Q: What does DD-RSH-CAM give for Mn substituting for Ti in Ruddlesden-Popper Sr2TiO4 [I4/mmm] (1 in 5) (remark: doubtful: differences from other cells or methods may come from unequal k-meshes, smearings or other settings)?
A: The largest atomic spin magnetic moment is 2.994 μ_B.

Task: estimate the PBEsol result for ordered BeZnTe₀.₅S₁.₅ [Cm].
Answer: theoretical density 4.176 g/cc, mean nearest-neighbour (NN) spacing 2.182 Å, a-axis lattice constant 12.38 Å, b-axis length 3.752 Å, lattice parameter c 6.482 Å and β (conventional cell) 100.2 deg

Task: estimate the HSE06+D3 result for a freestanding sheet of AlGeTe₃ [P-31m] (1-layer-thick film).
Answer: cleaving energy 0.2 J m-2

Q: What does SevenNet-0 (machine-learned potential) give for a Se substitutional on Te (SeTe) (site 1 of 2) in PtS₂Te₃Y₆ [C2/m] (1 of 12 replaced)?
A: The substitutional energy is -0.6 eV.

Q: What does PBEsol give for a neutral C interstitial in Ca9Bi3N2 [P-3m1] (28-atom cell, from the pure elements)?
A: The formation energy is -0.3 eV.

Task: estimate the PBEsol result for the (100) AuOY surface [P4/nmm] (d_slab = 7.6 Å).
Answer: specific surface energy 1.1 J m-2

Q: What does r2SCAN+D3(BJ)-ATM give for the (100) surface of Sc5In2Al [I4/mmm] (11.1 Å film)?
A: The work function Φ is 3.6 eV.

Task: estimate the SOGGA11 result for Co₂CrTi [P4/mmm].
Answer: density of states within about 0.4 eV of the Fermi energy 0.872 states/eV per atom, DOS spin polarization near EF 43.93 % and largest atomic spin magnetic moment 2.081 μ_B

Q: What does r2SCAN give for Ba₂LaO₆Ru [P-1] (remark: not the ground state)?
A: The largest atomic spin magnetic moment is 1.820 μ_B.
In the lab, it shows an ordered moment of 1.96 μB (powder, for Ru, neutron diffraction).

Q: What does r2SCAN give for an In substitutional on Cd (InCd) (next to 4 Te) in ordered Cd₀.₈Zn₀.₂Se₀.₂Te₀.₈ [I-4m2] (1 of 20 replaced) (remark: doubtful)?
A: The substitutional energy is 1.0 eV.

Task: estimate the r2SCAN+rVV10 result for the (10-10) surface of SrIn5 [P6/mmm] (4.5 Å film) (remark: doubtful).
Answer: density of states within about 0.2 eV of the Fermi energy 0.533 states/eV per atom

Task: estimate the r2SCAN result for the (001) surface of SrAuSn2 [Cmcm] (7.0 Å film) (remark: doubtful).
Answer: density of states within about 0.2 eV of the Fermi energy 0.550 states/eV per atom

Task: estimate the optPBE-vdW result for AsBr₂ClSr₃ [P4/mmm].
Answer: calculated largest gap near EF 1.534 eV and calculated energy gap between occupied and unoccupied states 1.534 eV

Task: estimate the r2SCAN result for a neutral Fe vacancy in FeCo4Al5 [P4/mmm] (40-atom cell) (remark: doubtful).
Answer: density of states within about 0.4 eV of the Fermi energy 0.348 states/eV per atom, DOS spin polarization near EF 6.31 %, net μ_spin per cell 0.191 μ_B and largest atomic spin magnetic moment 1.642 μ_B

Q: What does r2SCAN give for the (100) ordered In₀.₈Ga₀.₂As surface [I-4] (d_slab = 19.0 Å)?
A: The mean nearest-neighbour (NN) spacing is 2.581 Å, the geometric slab thickness excluding atomic radii is 17.69 Å and the minimum interatomic distance is 2.461 Å.

Q: What does BLYP+U give for OPrSbZn [P4/nmm]?
A: The magnetic moment is 0.5 μB per atom.

Task: estimate the rev-vdW-DF2 result for ordered GaSe₀.₇₅S₀.₂₅ [Cm].
Answer: calculated electronic band gap 0.9 eV

Q: What does PBEsol give for the (11-20) ordered Ba₀.₅Sr₀.₅PtGa surface [P-3m1] (d_slab = 8.7 Å)?
A: The specific surface energy is 0.9 J m-2.

Q: What does MN15-L give for AgAsSe [Pnma]?
A: The R at 589 nm is 31.16 %, the optical extinction coefficient at a wavelength of 589 nm is 0.815, the n(193 nm) is 2.032 and the optical extinction coefficient at a wavelength of 193 nm is 1.558.

Q: What does PET-OMAD-S (machine-learned potential) give for ZrS₂ (zirconium disulphide) [Fd-3m]?
A: The G_VRH is 27.79 GPa, the E_VRH is 68.58 GPa, the C11 is 69.49 GPa, the C12 is 29.71 GPa, the C44 is 34.77 GPa and the Poisson's ratio (Voigt–Reuss–Hill average) is 0.234.

Q: What does MACE-MPA-0 (machine-learned potential) give for CrPt₇ [Fm-3m]?
A: The formation enthalpy is -0.1 eV/atom.

Q: What does PBEsol give for the (100) TaW₃ surface [Immm] (d_slab = 9.5 Å)?
A: The work function Φ is 4.3 eV.

Task: estimate the r2SCAN+D3(BJ) result for CuSe₄Ta₄Te₄ [F-43m].
Answer: density of states within about 0.4 eV of the Fermi energy 0.677 states/eV per atom

Q: What does PBEsol give for Ti5CuAl4 [P4/mmm]?
A: The a-axis lattice constant is 2.791 Å, the lattice parameter c is 19.71 Å, the theoretical density is 4.444 g/cc, the mean nearest-neighbour (NN) spacing is 2.754 Å and the minimum interatomic distance is 2.667 Å.